r2SCAN gives ThFeCo<sub>4</sub> intermetallic in P-6m2 a volume of 14.4 Å³/atom.
r2SCAN predicts that strontium lanthanum platinum phosphide (SrLaPt<sub>2</sub>P<sub>2</sub>) in P-6m2 has a volume of 21.6 Å³/atom.
r2SCAN gives vanadium silver aluminum carbide (V<sub>64</sub>AgAl<sub>31</sub>C<sub>32</sub>) in P-6m2 a volume of 11.8 Å³/atom.
PBEsol gives magnesium rhodium lead silicide (Mg<sub>32</sub>Rh<sub>31</sub>PbSi<sub>32</sub>) in Cm a volume of 15.3 Å³/atom.
r2SCAN predicts that AsO<sub>56</sub>V<sub>15</sub>Zr<sub>8</sub> in R3 has a volume of 17.5 Å³/atom.
r2SCAN+rVV10 predicts that barium aluminum phosphide (Ba<sub>3</sub>Al<sub>2</sub>P<sub>4</sub>) in Pnma has a volume of 27.0 Å³/atom.
r2SCAN+rVV10 gives sodium gold antimonide (NaAu<sub>2</sub>Sb<sub>2</sub>) in C2/m a volume of 24.4 Å³/atom.
r2SCAN gives ordered Ge<sub>0.125</sub>Si<sub>0.875</sub>O<sub>2</sub> in Immm a volume of 8.0 Å³/atom.
HSE06 predicts that thallium barium chromium oxide (Tl<sub>2</sub>BaCr<sub>2</sub>O<sub>8</sub>) in R-3m has a volume of 17.0 Å³/atom.
HSE06+D3 predicts that silver cadmium aluminum telluride (AgCdAlTe<sub>3</sub>) in Cm has a volume of 30.6 Å³/atom.
r2SCAN+U predicts that lithium tin vanadium oxide (LiSn<sub>2</sub>VO<sub>6</sub>) in P2<sub>1</sub>/c has a volume of 12.1 Å³/atom.
r2SCAN gives FeCo<sub>3</sub>Al<sub>2</sub> intermetallic in P-3m1 a volume of 11.3 Å³/atom.
r2SCAN+rVV10 predicts that ZnIn2SnP4 in I-4 has a volume of 23.9 Å³/atom.
r2SCAN+rVV10 predicts that Sb4Te2S in R-3m has a volume of 30.4 Å³/atom.
r2SCAN predicts that W<sub>11</sub>Cr<sub>5</sub> intermetallic in Pm has a volume of 14.8 Å³/atom.
r2SCAN predicts that yttrium antimonide (Y<sub>3</sub>Sb) in P4<sub>2</sub>/n has a volume of 30.0 Å³/atom.
r2SCAN predicts that Sc<sub>5</sub>Pb<sub>3</sub> intermetallic in P6<sub>3</sub>/mcm (no spin) has a volume of 24.2 Å³/atom. As measured, Sc5Pb3 (P63/mcm) has a volume of 23.90 Å³/atom (diffraction).
r2SCAN predicts that Sr2NdTaO6 in P21/c has a volume of 14.8 Å³/atom. When Sr2NdTaO6 (P21/c) is measured, the volume is 14.67 Å³/atom (diffraction).
r2SCAN+U predicts that lutetium nickel manganese oxide (Lu<sub>2</sub>NiMnO<sub>6</sub>) in P2<sub>1</sub>/c has a volume of 10.5 Å³/atom.
r2SCAN gives Mg2CdS3 in Fdd2 a volume of 23.5 Å³/atom.
r2SCAN+rVV10 gives sodium samarium telluride (NaSmTe<sub>2</sub>) in R-3m a volume of 32.1 Å³/atom.
r2SCAN+rVV10 predicts that ScHfN2 in P63/mmc has a volume of 11.4 Å³/atom.
r2SCAN+rVV10 gives europium erbium yttrium telluride (Eu<sub>7</sub>Er<sub>8</sub>YTe<sub>16</sub>) in R-3m a volume of 30.2 Å³/atom.
r2SCAN gives calcium cobalt ruthenium boride (Ca<sub>2</sub>CoRu<sub>3</sub>B<sub>4</sub>) in C2 a volume of 13.8 Å³/atom.